{"compound": "Al6PAs2Sb3", "space_group": "P3m1, No. 156", "method": "GGA-PBEsol", "remark": "doubtful: the gap is so narrow that the bands may be inverted", "effective mass of electrons [m_0]": 0.20}
{"compound": "LaSbO4 (lanthanum orthoantimonate)", "space_group": "I41/a, No. 88", "method": "r²SCAN", "lowest zone-center optical phonon frequency (negative if imaginary) [cm^-1]": 85.10}
{"compound": "Cu2CaSr", "space_group": "Amm2, No. 38", "method": "GGA-PBEsol", "mean atomic volume [A^3/atom]": 24.9}
{"compound": "HfPd", "space_group": "Cmcm", "method": "r²SCAN", "lowest zone-center optical phonon frequency (negative if imaginary) [cm^-1]": 87.85}
{"compound": "YAl3O6", "space_group": "R3", "system": "+2.25% uniaxial strain along [0001]", "method": "GGA-PBEsol", "lowest zone-center optical phonon frequency (negative if imaginary) [cm^-1]": 165.8, "average ε_∞": 3.753, "zero-frequency electronic refractive index (directional average)": 1.937, "Δn (n_e − n_o)": -0.029}
{"compound": "pyrite-type PbO2", "space_group": "Pa-3", "method": "GGA-PBEsol", "mean atomic volume [A^3/atom]": 12.9, "lab value": "PbO2 (P42/mnm): volume 13.87 Å³/atom (diffraction)"}
{"compound": "SnTiZrS6", "space_group": "P3m1, No. 156", "system": "under uniaxial strain of -2% in the [11-20] direction", "method": "rVV10", "mean atomic volume [A^3/atom]": 21.9}
{"compound": "Al4In3P3As4", "space_group": "R3m, No. 160", "method": "r²SCAN", "E_f [eV/atom]": -0.52}
{"compound": "TaZrMg2N4", "space_group": "P2/m, No. 10", "method": "SevenNet-0 (machine-learned potential)", "mean atomic volume [A^3/atom]": 11.1}
{"compound": "Ta2CuPdAl2", "space_group": "C2/m", "method": "GGA-PBEsol", "bulk modulus K [GPa]": 191}
{"compound": "SrCsCO3F", "space_group": "P-6m2, No. 187", "method": "vdW-DF-cx", "effective mass of electrons [m_0]": 0.50}
{"compound": "ZnMgNa2As2", "space_group": "P-4m2, No. 115", "method": "HSE", "bulk modulus K [GPa]": 45}